Simulation summary

compound  symmetry  case  functional  remark  result  experimental value
Cr4AlCuS8  F-43m, no. 216  at a pressure of 6 GPa  TASK  -  largest on-site spin moment 3.015 μ_B  Cr4AlCuS8 (F-43m) at ambient pressure: ordered moment = 2.2 μB (for Cr, 2 K, powder neutron diffraction)
Ru3Hf2N5  I4/mmm, no. 139  -  SCAN  -  net magnetization 0.0 μ_B/atom  -
Sn3Zn2S5  I4/mmm  -  DFT-PBEsol  -  crystal density 5.082 g/cm^3; ⟨dNN⟩ 2.500 Å; a-axis length 3.919 Å; unit cell dimension c 27.54 Å; avg. NN distance at the Sn site (6 neighbors) 2.855 Å  -
ordered HgS0.25Se0.75  P3m1, no. 156  under biaxial strain of +1.2% in the (0001) plane  DFT-r2SCAN  -  ΔE vs. the undeformed cell 2.072 meV per atom; average in-plane stress (tensile positive) 0.979 GPa  -
ordered W0.5Mo0.5STe  P3m1, no. 156  -  DFT (LDA)  -  computed energy gap 0.0 eV  -
In2BaSbP  P63mc, no. 186  -  DFT-PBE  -  CBM effective mass 0.29 m_e  -
Ta2NbMo2C5  I4/mmm  -  PET-OMat-S (machine-learned potential)  -  wavenumber of the lowest-lying optical phonon at the Brillouin zone centre (negative if imaginary) 76.16 cm-1  -
ordered W0.5Mo0.5S1.75Se0.25  Cm, no. 8  ε = +1% along [001], all other strain components zero  GFN1-xTB (tight binding)  -  computed Eg (direct) 1.735 eV  -
theta-Al2O3  -  [001], [010] shear strain component = +3.38%  MACE-MPA-0 (machine-learned potential)  -  ΔE vs. the undeformed cell 2.233 meV per atom; σ_shear 2.171 GPa  -
Ti2HfPb3O9  Cmmm, no. 65  at a pressure of 4 GPa  HSEsol  -  computed energy gap 3.2 eV  -
cubic Laves phase Al2Sc  -  under biaxial strain of +4.5% in the (001) plane  DFT-PBEsol  without LO-TO splitting  highest optical phonon frequency at Γ 425 cm-1  -
GaAuOTe  R3m, no. 160  at a pressure of 2 GPa  DFT (LDA)  doubtful  average Fermi velocity 8.343 10⁵ m/s  -
AlGaNP  Pmm2, no. 25  -  DFT-PBE  -  volume per atom 16 A^3/atom  -
InAs  P4/mmm  on the lattice of InSb  DFT-PBEsol  doubtful  average Fermi velocity 10.47 10⁵ m/s  -
ZrNbC2  R-3m  -  DFT-r2SCAN  -  volume per atom 12 A^3/atom  -
TaSnS4  -  sheet, +2% biaxial strain in its plane  DFT-PBEsol  -  near-Fermi-level density of states (DOS, window half-width ≈ 0.2 eV) 0.420 states/eV per atom; ΔE vs. the undeformed cell 7.580 meV per atom; avg. in-plane σ2D (tension > 0) 1.510 N/m  -
ordered SnSe1.5S0.5  R-3m, no. 166  -  MACE-MPA-0 (machine-learned potential)  -  bulk elastic modulus 35 GPa  -
FeCoPd  P3m1  +2% uniaxial strain along [0001], other dimensions held  DFT-PBEsol  -  net magnetization 1.6 μ_B/atom  -
SbInSe2Te  R3m  -  PET-OMAD-S+D3(BJ) (machine-learned potential)  -  volume per atom 26 A^3/atom  -
AuAg9InSn  P4mm  +2% uniaxial strain along [001]  DFT-PBEsol  -  computed energy gap 0.0 eV  -
ScKO2  R-3m, no. 166  -1.5% axial strain in the [1-100] direction  DFT (LDA)  -  wavenumber of the lowest-lying optical phonon at the Brillouin zone centre (negative if imaginary) 139.3 cm-1  -
ordered Si0.5Ge0.5  P63/mmc, no. 194  -  DFT-PBEsol  doubtful: it includes the strain energy of another functional's geometry  relative energy E_rel (reference: P21 structure) 264.5 meV per atom  -
ReSnTe4  P-6m2, no. 187  -  rev-vdW-DF2  -  formation energy 0.1 eV atom⁻¹  -
YAlO3  P3m1, no. 156  at a pressure of 6 GPa  HSE06@PBE  -  computed Eg (direct) 5.195 eV  -